DFT results

According to LDA, zinc-blende SiGe (space group F-43m) has a computed E_g^dir of 2.133 eV.
According to LDA, cesium substituting for potassium (CsK) in TiNaKF6 (space group F-43m) (sublattice concentration 1/4) (remark: doubtful: it includes the strain energy of another functional's geometry) has a substitution energy of -0.04 eV.
At the EAM (force field) level, NiPt2Co(110) (space group Pmmm) (8.6 Å thick film) shows a specific surface energy of 2.39 J m⁻².
At the LDA level, B19 PtMo(001) (14.7 Å thick film) shows a density of states within about 0.2 eV of the Fermi energy of 0.789 states/eV per atom.
According to r2SCAN, PbSrBa2O (space group P4/mmm) has an atomic volume of 31.9 Å3/atom.
According to r2SCAN+rVV10, the (001) surface of alpha-PbF2 (space group Pnma) (15.3 Å film) (remark: doubtful: it includes the strain energy of another functional's geometry) has a specific surface energy of 0.40 J m⁻².
At the PBEsol level, CuNiCo(010) (space group Imm2) (3.6 Å thick film) shows a magnetic moment per atom of 0.83 μB/atom.
At the HSEsol level, Al3In3P2As4 (space group C222) shows a computed E_g of 1.48 eV.
At the r2SCAN level, Ag2Na3Cl5(010) (space group Immm) (5.5 Å thick film) shows a conduction band minimum below the vacuum level of 2.73 eV.
According to PBEsol, ordered Ga0.5Al0.5Sb(010) (space group Pmc21) (15.0 Å thick film) has a conduction band minimum below the vacuum level of 4.06 eV.
According to MACE-MPA-0 (machine-learned potential), NiCoB (space group Fmmm) (remark: without LO-TO splitting) has a top zone-centre optical mode of 511 1/cm.
According to HSE06, an atomically thin sheet of ordered GaSe0.5S0.5 (remark: doubtful) has a conduction band minimum below the vacuum level of 3.16 eV.
At the HSE06 level, ordered InP0.5As0.5(11-20) (space group R3m) (6.4 Å thick film) shows a conduction band minimum below the vacuum level of 4.26 eV.
According to r2SCAN, the (110) surface of AlSb (space group F-43m) (11.0 Å film) has an ionization potential (IP) of 5.08 eV. In experiments on it, the ionisation energy is 5.15 eV (single crystal, (110) face, photoelectric threshold).
According to PBE, Ni(111) (space group Fm-3m) (12.2 Å thick film) has a work function φ of 5.03 eV. As measured, it has a work function of 5.2 eV ((111) face).
At the PBE0@PBE level, Mg2SnO4 (space group Pbam) shows a computed E_g^dir of 5.383 eV.
At the HSE06+D3(BJ) level, chalcopyrite MgSiAs2 (space group I-42d) shows a computed largest spacing between adjacent energy levels near the Fermi level of 1.840 eV and a computed HOMO-LUMO energy gap ΔE_HL of 1.840 eV. Experiment gives it a band gap of 1.83 eV.
According to PBE, chlorine substituting for sulfur (ClS) in WSSe (space group P-3m1) (sublattice concentration 1/8) (remark: doubtful: it includes the strain energy of another functional's geometry) has a substitution energy of 1.55 eV.
At the SCAN level, B1 RbF(001) (8.6 Å thick film) (remark: doubtful: it includes the strain energy of another functional's geometry) shows a specific surface energy of 0.20 J m⁻².
According to PBE, CdPbSSe(11-20) (space group R3m) (6.2 Å thick film) has a conduction band minimum below the vacuum level of 3.16 eV.
According to LDA, ordered Sn0.5Ge0.5(0001) (space group R-3m) (7.2 Å film with H-terminated surfaces) has a conduction band minimum below the vacuum level of 4.17 eV.
At the r2SCAN level, a neutral K vacancy in KHg2 (space group Imma) (24-atom cell, K-rich) shows a formation enthalpy of 1.29 eV.
According to PBE, MoNbSi4(100) (space group Cmmm) (6.9 Å thick film) has a work function φ of 4.06 eV.
According to rev-vdW-DF2, VWS4 (space group Pmmn) has a ΔE_f of -0.99 eV/atom.